- orthorhombic WHfO4 (Cmmm): GGA-PBE formation energy -2.51 eV per atom
- VWSi2 (Pmmm): DFT-LDA lowest optical phonon at the zone centre (negative if imaginary) -137.3 cm⁻¹
- ZrSiC2 (P63mc), -1.5% uniaxial strain along [0001]: MACE-MPA-0 (machine-learned potential) volume 13.3 Å³ per atom
- Ge2BiSb3Te8 (Cm), at 2 GPa: GGA-PBEsol volume 28.3 Å³ per atom
- ZrReSe4, atomically thin sheet: MS2 work function 5.49 eV
- W2TiVO8 (Immm), +1.2% biaxial strain in the (001) plane: LDA+U (remark: not the ground state) magnetic moment 0.21 μB per atom
- orthorhombic H3AlO3 (P212121), under biaxial strain of +1% in the (001) plane: GGA-PBE volume 7.0 Å³ per atom; vs experimental value: unstrained H3AlO3 (P21/c): volume 7.54 Å³/atom (diffraction)
- hexagonal V2WMoS8 (P-6m2), under biaxial strain of +0.75% in the (0001) plane: rev-vdW-DF2 strain normal to the (0001) plane -0.330 %
- tetragonal Cd2HgS3 (I-4m2), under biaxial strain of +1% in the (001) plane: r2SCAN meta-GGA lattice constant a 4.220 Å, lattice constant c 17.38 Å, density 5.596 g/cm³, mean distance to the nearest neighbour 2.555 Å, shortest distance from Cd to its first shell of neighbours 2.551 Å, longest distance from Cd to its first shell of neighbours 2.554 Å
- simple cubic elemental antimony: PET-MAD-S 1.6 (machine-learned potential) volume 29.3 Å³ per atom; vs experimental value: volume 31.55 Å³/atom (diffraction)
- Ta2MoVC4 (C2/m), -1% biaxial strain in the (001) plane: r2SCAN meta-GGA volume 10.3 Å³ per atom
- monoclinic NiMnV2O7 (C2): PW91 calculated band gap 0.00 eV
- SnHgTiTe4 (R3m): rVV10 volume 31.1 Å³ per atom
- VWGe2Si2 (P4/mmm), +1% biaxial strain in the (001) plane: SevenNet-0 (machine-learned potential) energy relative to the unstrained cell 2.189 meV/atom, mean in-plane stress, positive in tension 2.450 GPa
- Ca2In2O5 (I4/mmm): r2SCAN meta-GGA (remark: doubtful: the k-mesh, or the interpolation on it, may be too coarse) bulk modulus 87 GPa
- tetragonal LaLuAl2O6 (I-42m): AM05 volume 10.3 Å³ per atom
- trigonal SnPb2SeTe2 (P-3m1): TPSS (remark: doubtful: it includes the strain energy of another functional's geometry) formation energy -0.43 eV per atom
- monoclinic Cd4ZnHgTe6 (Pm), +2.25% axial strain in the [010] direction: Stillinger-Weber (force field) energy relative to the unstrained cell 2.744 meV/atom, uniaxial stress, positive in tension 1.209 GPa
- CoNi3Si4 (R3), +3% biaxial strain in the (0001) plane: GGA-PBE strain normal to the (0001) plane -2.744 %
- NaFeF3 (Cmcm), no spin: GGA-PBE (remark: doubtful: it includes the strain energy of another functional's geometry) energy relative to the ferromagnetic start 1342 meV per Fe atom
- cassiterite (tin(IV) oxide): GGA-PBE (remark: without LO-TO splitting) highest zone-center phonon 705 cm⁻¹; vs experimental value: highest zone-centre phonon 779.2 cm⁻¹ (rutile, powder, Raman)
- MgSc2O4 (I4/mmm): LAK electron effective mass 0.84 electron masses
- ScCr4As2 (P42/mnm): GGA-PBE volume 14.0 Å³ per atom
- SiGe (Amm2): GGA-PBE electron effective mass 0.14 electron masses